Computed values

1. Mo$_2$Si$_2$O$_7$ (C2/m): a learned potential, at 300 K with vibrations, on a structure that the potential relaxed and DFT didn't volume at 300 K with vibrations by a learned potential 11.59 Å³ per atom
2. CoPdAl$_2$ (Fm$\bar{3}$m): a learned potential, at 300 K with vibrations, on a structure that the potential relaxed and DFT didn't volume at 300 K with vibrations by a learned potential 13.03 Å³ per atom
3. Li3MgNiO2F3 (I4mm): a learned potential, at 300 K with vibrations, on a structure that the potential relaxed and DFT didn't volume at 300 K with vibrations by a learned potential 8.72 Å³ per atom
4. Li$_2$O$_2$ (C2/m): a learned potential, at 300 K with vibrations, on a structure that the potential relaxed and DFT didn't volume at 300 K with vibrations by a learned potential 8.99 Å³ per atom; vs lab value: Li2O2 (P63/mmc): volume = 8.37 Å³/atom (diffraction)
5. Sc$_6$Fe$_{16}$Ga$_7$ (Fm$\bar{3}$m): a learned potential, at 300 K with vibrations, on a structure that the potential relaxed and DFT didn't volume at 300 K with vibrations by a learned potential 14.61 Å³ per atom
6. La2CeZr2W3N12 (I41/acd): a learned potential, at 300 K with vibrations, on a structure that the potential relaxed and DFT didn't volume at 300 K with vibrations by a learned potential 14.19 Å³ per atom
7. NaBiNiO$_4$ (Pmc2$_1$): a learned potential, at 300 K with vibrations, on a structure that the potential relaxed and DFT didn't volume at 300 K with vibrations by a learned potential 11.78 Å³ per atom
8. Sc$_3$Al (P6$_3$/mmc): a learned potential, at 300 K with vibrations, on a structure that the potential relaxed and DFT didn't volume at 300 K with vibrations by a learned potential 21.86 Å³ per atom
9. Ni$_7$Cd$_6$ (R$\bar{3}$m): a learned potential, at 300 K with vibrations, on a structure that the potential relaxed and DFT didn't volume at 300 K with vibrations by a learned potential 14.76 Å³ per atom
10. rock-salt TiC (Fm-3m): a learned potential, at 300 K with vibrations, on a structure that the potential relaxed and DFT didn't volume at 300 K with vibrations by a learned potential 10.11 Å³ per atom; vs lab value: volume = 10.13 Å³/atom (diffraction)
11. Al$_4$B$_6$O$_{15}$ (R3): a learned potential, at 300 K with vibrations, on a structure that the potential relaxed and DFT didn't volume at 300 K with vibrations by a learned potential 9.78 Å³ per atom
12. MgMnNi₄Ge₂ (No. 227): a learned potential, at 300 K with vibrations, on a structure that the potential relaxed and DFT didn't volume at 300 K with vibrations by a learned potential 12.46 Å³ per atom
13. BeGa$_2$O$_4$ (I$\bar{4}$2d): a learned potential, at 300 K with vibrations, on a structure that the potential relaxed and DFT didn't volume at 300 K with vibrations by a learned potential 10.04 Å³ per atom
14. PON (I41/a): a learned potential, at 300 K with vibrations, on a structure that the potential relaxed and DFT didn't volume at 300 K with vibrations by a learned potential 15.36 Å³ per atom
15. α-B2O3 (P3121): a learned potential, at 300 K with vibrations, on a structure that the potential relaxed and DFT didn't volume at 300 K with vibrations by a learned potential 9.07 Å³ per atom; vs lab value: volume = 9.05 Å³/atom (diffraction)
16. MgAl2S4 (Cmcm): a learned potential, at 300 K with vibrations, on a structure that the potential relaxed and DFT didn't volume at 300 K with vibrations by a learned potential 22.37 Å³ per atom; vs lab value: MgAl2S4 (Pnma): volume = 19.10 Å³/atom (diffraction)
17. TiNi8Ga3 (P2/m): a learned potential, at 300 K with vibrations, on a structure that the potential relaxed and DFT didn't volume at 300 K with vibrations by a learned potential 11.72 Å³ per atom
18. NiBi (P6$_3$/mmc): a learned potential, at 300 K with vibrations, on a structure that the potential relaxed and DFT didn't volume at 300 K with vibrations by a learned potential 19.25 Å³ per atom
19. Hf$_2$TiTaAl$_3$ (P6mm): a learned potential, at 300 K with vibrations, on a structure that the potential relaxed and DFT didn't volume at 300 K with vibrations by a learned potential 17.77 Å³ per atom